Calculated properties

- SrLiBO$_3$ (P2$_1$/c), r2SCAN-optimized structure: DD-r2SCANH with spin-orbit coupling calculated minimum direct energy gap 8.55 eV
- cubic strontium dichloride: PBE0 calculated minimum direct energy gap 7.58 eV; vs experiment: band gap 7.5 eV (Cl K and L2)
- α-divanadium pentoxide (Pmmn): RPBE (remark: it relaxed far from the starting structure) calculated minimum direct energy gap 2.32 eV; vs experiment: smallest direct gap 2.3 eV (powder, diffuse reflectance)
- Fe$_2$BP$_3$O$_{12}$ (P6$_3$/m): HSEsol calculated minimum direct energy gap 4.19 eV
- BiCsGeS$_4$ (P2$_1$/c), r2SCAN+rVV10 optimized structure: mTASK calculated minimum direct energy gap 3.01 eV
- rhombohedral gallium(III) fluoride, r2SCAN-optimized structure: HISS calculated minimum direct energy gap 9.15 eV; vs experiment: band gap 9.8 eV
- ScGdS$_3$ (Pnma), r2SCAN-optimized structure: B3LYP calculated minimum direct energy gap 3.24 eV; vs experiment: band gap 2.1 eV (optical band gap)
- antifluorite dirubidium sulfide: r2SCAN0 calculated minimum direct energy gap 4.17 eV